DFT results

Mn(AsF6)F2 [C2]
functional: r2SCAN+U+rVV10
volume: 12 Å³ per atom

Al2 Li1 Mg1 Ni1 Y1 [Cmcm]
functional: DFT-PBE
volume: 19 Å³ per atom

Zn(NH2)2 [I-42d]
functional: DFT-PBE
volume: 10 Å³ per atom
lab value: Zn(NH2)2 (I41/acd): volume = 8.73 Å³/atom (diffraction)

CdI2-type TiTe₂
functional: rev-vdW-DF2
volume: 27 Å³ per atom
lab value: volume = 26.76 Å³/atom (diffraction)

Sc2ZrAs2Se2 [P21/m]
functional: r2SCAN+rVV10
volume: 23 Å³ per atom

Hf1 Se3 Te2 [Cmcm]
functional: DFT-r2SCAN
volume: 31 Å³ per atom

FeMo(SO4)3 [R-3]
functional: DFT-HSE06
volume: 14 Å³ per atom

Fe1 Li2 O4 [I4̄]
functional: DFT-PBE
volume: 13 Å³ per atom